First-principles data

monoclinic Bi5 S12 Sb3 in No. 6 / r2SCAN+rVV10 (remark: doubtful: it includes the strain energy of another functional's geometry) / E_form -0.4 eV/atom
tetragonal C5 Si4 Zr1 in No. 82 / SevenNet-l3i5 (machine-learned potential) (remark: without LO-TO splitting) / highest-frequency Γ mode without LO–TO splitting 764 cm^-1
rhombohedral Al3 Ga1 O6 in No. 146, +1.5% biaxial strain in the (11-20) plane, other dimensions held / PET-MAD-S 1.6 (machine-learned potential) / strain energy per atom 6.670 meV atom⁻¹ / ⟨σ_∥⟩ (tension positive) 7.792 GPa
Mg3Al2SnO8 in Cm / r2SCAN+D3(BJ) (remark: doubtful) / hole effective mass m_h* harmonically averaged over directions 3.091 m0
magnesium metagermanate ilmenite / HSE06@PBE / calculated bandgap 6.1 eV [expt.: MgGeO3 (Pbca): optical gap = 5.68 eV (polycrystal, 295 K, diffuse reflectance)]
tetragonal C1 Pb3 Si2 in No. 119 / DFT (r2SCAN) / volume 26 Å³ per atom
SnC in R3m / DFT (r2SCAN) / volume 16 Å³ per atom
trigonal Pd1 Se1 Te1 in No. 156, +3% biaxial strain in the (0001) plane / PBE+D3(BJ) / (0001) out-of-plane strain -3.623 %
YAlN2 in C2/m / DFT (PBE) / E_form -1.3 eV/atom
hexagonal Co4 Sc1 Si1 in No. 187, +2.4% biaxial strain in the (0001) plane / DFT (PBE) / volume 13 Å³ per atom
trigonal Mg1 O3 Zn2 in No. 156 / DFT-LDA / E_form -2.1 eV/atom
hexagonal Ag1 K5 Se3 in No. 189, +1.5% biaxial strain in the (0001) plane / DFT (PBEsol) / (0001) out-of-plane strain -0.014 %
rhombohedral Mg3 Pb1 S4 in No. 160, at 2 GPa / DFT (PBE) / ΔV/V_0 -3.845 %
Nb2TaCo3 in Cm / DFT (PBEsol) / volume 14 Å³ per atom
cubic PbZrO3 in Pm-3m / DFT (r2SCAN) / m_e* 0.29 m0
orthorhombic W1 Zr2 in No. 65 / DFT (r2SCAN) (remark: doubtful: it includes the strain energy of another functional's geometry) / E_form 0.2 eV/atom
cobalt blue (CoAl2O4) / rigid-ion Morse (force field) (remark: not the ground state) / volume 9 Å³ per atom
monoclinic Au1 Cr1 O2 in No. 12 / LDA+U / net magnetic moment μ 0.0 μ_B/atom
orthorhombic C1 Cr1 N2 W2 in No. 44 / DFT (PBEsol) (remark: not the ground state) / calculated density 13.13 g/cc / avg. NN distance r_NN 2.069 Å / unit-cell parameter a 2.966 Å / lattice parameter b 4.206 Å / c 9.321 Å / W-site bond length averaged over the 6 nearest neighbours 2.173 Å
willemite-II Si3N4 in I-43d, +2.4% uniaxial strain along [111], other dimensions held / DFT (PBE) / avg. NN distance r_NN 1.763 Å / shortest Si nearest-neighbour distance 1.761 Å / longest Si bond length in the first coordination shell 1.778 Å
trigonal Mo2 Se3 Te1 in No. 156, -1.5% biaxial strain in the (0001) plane / DFT-LDA / m_e* 0.46 m0
tetragonal Al5 Cu3 Pt2 in No. 123, -1.5% biaxial strain in the (001) plane / DFT (PBE) / unit-cell parameter a 3.096 Å / c 14.46 Å / calculated density 8.576 g/cc / avg. NN distance r_NN 2.610 Å / shortest Pt nearest-neighbour distance 2.636 Å / longest Pt bond length in the first coordination shell 3.096 Å
RbMnSb in P4/nmm, +3% biaxial strain in the (001) plane / PBE0 / calculated bandgap 2.4 eV
trigonal Al1 Ga2 N2 Sb1 in No. 156 / PET-OMat-S (machine-learned potential) / elastic tensor component C11 166.3 GPa / elastic tensor component C12 71.86 GPa / elastic tensor component C13 -1.87 GPa / elastic tensor component C33 26.86 GPa / elastic tensor component C44 -1.01 GPa
orthorhombic Cu1 O2 Zn1 in No. 26 / DFT (PBE) / E_form -0.8 eV/atom
rhombohedral As1 Cd2 I1 in No. 166, -1% biaxial strain in the (10-10) plane / DFT (PBEsol) / electronic DOS in a window of about ±0.2 eV centered on the Fermi energy 0.234 states/eV per atom / Fermi velocity averaged over the Fermi surface 6.298 10⁵ m/s / strain energy per atom 1.404 meV atom⁻¹ / ⟨σ_∥⟩ (tension positive) -0.746 GPa
trigonal Hg1 S3 Se1 Zn3 in No. 156 / DFT (r2SCAN) (remark: without LO-TO splitting) / highest-frequency Γ mode without LO–TO splitting 336 cm^-1
orthorhombic C1 N3 V4 in No. 47 / GFN1-xTB (tight binding) (remark: without LO-TO splitting) / highest-frequency Γ mode without LO–TO splitting 512 cm^-1
Hf2Nb3 in Fmmm, -0.75% biaxial strain in the (100) plane / DFT (PBE) / calculated bandgap 0.0 eV
orthorhombic Al3 Sn1 in No. 65 / PET-OMat-S (machine-learned potential) / B_0 59 GPa
Pt6Si5 in P21/m, -3% uniaxial strain along [010] / SCAN / calculated bandgap 0.0 eV
BaPbTi2O6 in I4mm / DFT (PBE) / E_form -2.7 eV/atom